First-principles data

CCo3 (space group Pnma) was studied in optB88-vdW//rev-vdW-DF2 (remark: not checked against measurements), where its ΔE_f equals 0.13 eV/atom. Measurements on CCo3 (Pnma) find a formation enthalpy of 3.95 kcal/mol (298 K).
Within r²SCAN+rVV10//rev-vdW-DF2, Al2Pd (space group Fm-3m) (remark: counts from a falsely ferromagnetic state of an element) is found to have a ΔE_f of -0.61 eV/atom.
NV (space group P-6m2) was studied in r²SCAN+rVV10 on rescaled r²SCAN geometries, where its ΔE_f equals -1.42 eV/atom. When NV (Fm-3m) is measured, the formation enthalpy is -217.2 kJ/mol (298 K).
I7Ta3 (space group Cmce) was studied in optB88-vdW//rev-vdW-DF2 (remark: not checked against measurements), where its ΔE_f (from solid Ta and I₂ gas) equals -0.80 eV/atom.
Within RPBE//rev-vdW-DF2, Pt8Al21 (space group I41/a) is found to have a ΔE_f of -0.74 eV/atom. In experiments on it, the formation enthalpy is -2088 kJ/mol (quoted from the de Boer and Pretorius compilations).
Within optB88-vdW//rev-vdW-DF2, tetragonal PdO (space group P42/mmc) (remark: not checked against measurements; counts from a falsely ferromagnetic state of an element) is found to have a ΔE_f of -0.62 eV/atom. In the lab, it shows a formation enthalpy of -121.01 kJ/mol, or -0.62709 eV/atom (298 K, impedance dispersion analysis).
Within r²SCAN+rVV10//rev-vdW-DF2, Br7Ta3 (space group Cmce) (remark: not checked against measurements) is found to have a ΔE_f (from solid Ta and Br₂ gas) of -1.24 eV/atom.
Hf7P4 (space group C2/m) was studied in r²SCAN+rVV10//rev-vdW-DF2 (remark: not checked against measurements), where its ΔE_f (from solid Hf and black phosphorus) equals -1.19 eV/atom.
Within optB88-vdW//rev-vdW-DF2, eta2-AlCu (space group C2/m) is found to have a ΔE_f of -0.23 eV/atom. Experimentally, it has a formation enthalpy of -0.206 eV/atom (298 K).
FeB-type SiTi was studied in rev-vdW-DF2, where its ΔE_f equals -0.76 eV/atom. Measurements on it find a formation enthalpy of -39.2 kcal/mol (orthorhombic).
Within r²SCAN+rVV10//rev-vdW-DF2, B2 AlRu is found to have a ΔE_f of -0.70 eV/atom. Experiment gives it a formation enthalpy of -120 kJ/mol.
monoclinic CuF2 was studied in RPBE//rev-vdW-DF2 (remark: not checked against measurements; open d shells are described poorly without a U), where its ΔE_f equals -1.44 eV/atom. When it is measured, the formation enthalpy is -542.7 kJ/mol (298 K).
Within r²SCAN+rVV10//rev-vdW-DF2, Cu4Al (space group P213) is found to have a ΔE_f of -0.12 eV/atom.
Ti5Si3 (space group P63/mcm) was studied in optB88-vdW//rev-vdW-DF2, where its ΔE_f equals -0.71 eV/atom. Experimentally, it has a formation enthalpy of -138.4 kcal/mol (298 K).
Within r²SCAN+rVV10//rev-vdW-DF2, fluorite-type NbH2 (space group Fm-3m) (remark: not checked against measurements) is found to have a ΔE_f of -0.29 eV/atom.
Within r²SCAN+rVV10 on rescaled r²SCAN geometries, AlCTi2 (space group P6_3/mmc) is found to have a ΔE_f of -0.82 eV/atom.
Within r²SCAN+rVV10//rev-vdW-DF2, fluorite-type Al2Pt (space group Fm-3m) is found to have a ΔE_f of -0.93 eV/atom. When it is measured, the formation enthalpy is -252 kJ/mol, or -0.8706 eV/atom (quoted from the de Boer and Pretorius compilations).
Al3Ir (space group P6_3/mmc) was studied in RPBE//rev-vdW-DF2, where its ΔE_f equals -0.65 eV/atom.
Within RPBE//rev-vdW-DF2, F3OW (space group P2_12_12_1) (remark: not checked against measurements; open d shells are described poorly without a U) is found to have a ΔE_f (from solid W and O₂ gas and F₂ gas) of -2.30 eV/atom.
BCo3 (space group Pnma) was studied in optB88-vdW//rev-vdW-DF2 (remark: not checked against measurements; a lower electronic state may exist), where its ΔE_f equals -0.16 eV/atom.
Ni2Si (space group Pnma) was studied in r2SCAN, where its ΔE_f equals -0.54 eV/atom. Experiment gives it a formation enthalpy of -34.1 kcal/mol (orthorhombic, 298 K).
Al4Mo (space group Cm) was studied in rev-vdW-DF2, where its ΔE_f equals -0.25 eV/atom.
Si2Zr (space group Cmcm) was studied in r²SCAN+rVV10 on rescaled r²SCAN geometries, where its ΔE_f equals -0.68 eV/atom. Experimentally, Si2Zr (Cmcm) has a formation enthalpy of -159.4 kJ/mol (orthorhombic, 298 K).
Within optB88-vdW//rev-vdW-DF2, Ni5P2 (space group P63cm) (remark: not checked against measurements; has imaginary modes) is found to have a ΔE_f (from solid Ni and black phosphorus) of -0.40 eV/atom.
Within RPBE//rev-vdW-DF2, Mo4O11 (space group P2_1/c) (remark: not checked against measurements; has imaginary modes) is found to have a ΔE_f of -1.86 eV/atom. Experiment gives it a formation enthalpy of -2834 kJ/mol (mP60, single crystal, 298.15 K, derived from peritectic phase equilibrium).
NTa (space group P-6m2) was studied in RPBE on r²SCAN geometries, where its ΔE_f equals -0.94 eV/atom. As measured, NTa (phase not stated) has a formation enthalpy of -58.2 kcal/mol (298 K).
Within optB88-vdW//rev-vdW-DF2, MoF3 (space group R-3c) (remark: not checked against measurements; has imaginary modes; open d shells are described poorly without a U) is found to have a ΔE_f of -2.40 eV/atom.
Within RPBE//rev-vdW-DF2, β-HPd (remark: not checked against measurements; counts from a falsely ferromagnetic state of an element; has imaginary modes) is found to have a ΔE_f of 0.01 eV/atom.
PTi2 (space group P-62m) was studied in optB88-vdW//rev-vdW-DF2 (remark: not checked against measurements), where its ΔE_f (from solid Ti and black phosphorus) equals -1.07 eV/atom.
Within r2SCAN, CTa2 (space group P-3m1) is found to have a ΔE_f of -0.72 eV/atom. When CTa2 (cph metal sublattice) is measured, the formation enthalpy is -210 kJ/mol (298 K).
Within rev-vdW-DF2, beta-NNb2 (space group P-31m) (remark: not checked against measurements) is found to have a ΔE_f of -1.03 eV/atom. Measurements on it find a formation enthalpy of -255.6 kJ/mol (298.15 K, combustion bomb calorimetry).
Within optB88-vdW//rev-vdW-DF2, Hf2Si (space group I4/mcm) is found to have a ΔE_f of -0.67 eV/atom. Measurements on it find a formation enthalpy of -190 kJ/mol (298 K).